Computed values

## Zr4CdAlC2 [P-6m2, #187]
MACE-MPA-0 (machine-learned potential) results
shear modulus (Hill average): 58.61 GPa
Young's modulus (Hill average): 149.4 GPa
elastic constant C11: 213.9 GPa
elastic constant C12: 84.83 GPa
elastic constant C13: 62.60 GPa
elastic constant C33: 160.4 GPa

## OsMnO4 [Cmmm, #65]
rSCAN results
remark: doubtful: it includes the strain energy of another functional's geometry
formation energy: -1.53 eV per atom

## MgCaCl4, two-dimensional structure
PW91 results
electron affinity: 2.77 eV

## Ni3Sn2Bi2 [Cm, #8], uniaxial strain ∥ [100]: -1%
SevenNet-0 (machine-learned potential) results
volume: 19.7 Å³ per atom

## AgCoO2 [P63mc, #186]
LAK results
remark: doubtful: it includes the strain energy of another functional's geometry
energy relative to the R-3m structure: 7.77 meV/atom

## GeGaSbTe4, two-dimensional structure
PBE results
remark: doubtful
work function: 4.96 eV

## VSn2 [P6422], +3.6% uniaxial strain along [0001]
PET-OMat-S (machine-learned potential) results
energy relative to the unstrained cell: 9.883 meV/atom
uniaxial stress, positive in tension: 4.485 GPa

## Sr2ZnTeO6 [C2/m, #12]
HSE06@PBE results
computed band gap: 3.22 eV
observed: band gap 4.14 eV (powder, 298 K, diffuse reflectance)

## Ba2TiSnO6 [P4/mmm, #123], +1.5% biaxial strain parallel to (001)
HSE06 results
computed band gap: 3.26 eV

## In2O3 [R-3]
r²SCAN+rVV10 results
elastic constant C33: 176.7 GPa
elastic constant C44: 52.38 GPa
Poisson's ratio (Hill average): 0.302
longitudinal speed of sound in a polycrystal: 5.781 km/s
transverse speed of sound in a polycrystal: 3.076 km/s
elastic Debye temperature: 431.7 K

## WMoN2 [C2/c]
PBEsol results
computed band gap: 0.00 eV

## Sr2HfRuO6 [C2/m, #12], +4.5% biaxial strain parallel to (001)
PBEsol results
density of states within about 0.2 eV of the Fermi level: 0.276 states/eV per atom
spin polarisation near the Fermi level: -96.05 %
largest spin moment on one atom: 1.074 μB
energy relative to the unstrained cell: 39.18 meV/atom
mean in-plane stress, positive in tension: 10.90 GPa

## In6P5As [C222, #21], +2% biaxial strain parallel to (001)
PET-OMAD-S (machine-learned potential) results
energy relative to the unstrained cell: 5.180 meV/atom
mean in-plane stress, positive in tension: 1.581 GPa

## RbZn2BO3H2 [R32], on the lattice of RbZn2BO3F2
HSE06@PBE results
computed band gap: 5.65 eV

## HfSnS4, two-dimensional structure
PBEsol results
computed smallest direct gap: 0.960 eV

## CoAuNi2Si4 [Pm, #6]
SevenNet-l3i5 (machine-learned potential) results
volume: 13.3 Å³ per atom

## HfTi3Si4 [Pmmm], +1% uniaxial strain along [010]
PBEsol results
computed band gap: 0.00 eV

## GaSe, two-dimensional structure
r²SCAN results
ionization potential: 6.04 eV

## FeNiB2 [Amm2], +1% biaxial strain in the (001) plane
PBEsol results
longest distance from Fe to its first shell of neighbours: 2.147 Å
strain normal to the (001) plane: -0.726 %

## ordered HfS1.5Se0.5, two-dimensional structure, +3% in-plane uniaxial strain perpendicular to the shortest lattice vector
PET-OMat-S+D3(BJ) (machine-learned potential) results
energy relative to the unstrained cell: 7.625 meV/atom
uniaxial stress, positive in tension: 2.107 N/m

## HfTiN2 [P-6m2], on the lattice of HfZrN2
PBE results
mean distance to the nearest neighbour: 2.276 Å
mean distance from the Ti site to its 6 nearest neighbours: 2.268 Å

## TaNbO5 [I4mm, #107]
PBE results
volume: 19.0 Å³ per atom

## Zn3Sb2S2Cl8 [C2/m, #12]
PBEsol results
mean electron effective mass: 0.72 electron masses

## ZnBiSbTe4, two-dimensional structure
LDA results
electron affinity: 4.64 eV

## HfSnSe4 [P2/m, #10]
LDA results
remark: doubtful: it includes the strain energy of another functional's geometry
formation energy: -0.77 eV per atom

## Cs2RbF3 [I4/mmm, #139]
PBEsol results
computed band gap: 5.06 eV

## CdZnSSe [Pmm2, #25], +0.75% biaxial strain parallel to (100)
Stillinger-Weber (force field) results
lowest optical phonon at the zone centre (negative if imaginary): 126.4 cm⁻¹

## Al8C3Ge3 [C2/m]
SevenNet-0 (machine-learned potential) results
remark: doubtful: it relaxed to a cell whose proportions differ from the given one's by over 8%
bulk modulus: 77 GPa

## K5NaSe3 [P-62m]
r²SCAN results
remark: doubtful: it includes the strain energy of another functional's geometry
formation energy: -1.11 eV per atom

## LaAgGa3 [I-4m2, #119]
LDA results
computed band gap: 0.00 eV

## ordered Mg0.5Cd0.5Se [R3m, #160]
PBE+D3(BJ) results
computed smallest direct gap: 1.115 eV

## TiFeO4 [C222], -1.5% uniaxial strain along [110]
PBEsol results
net magnetic moment: 0.00 μB per atom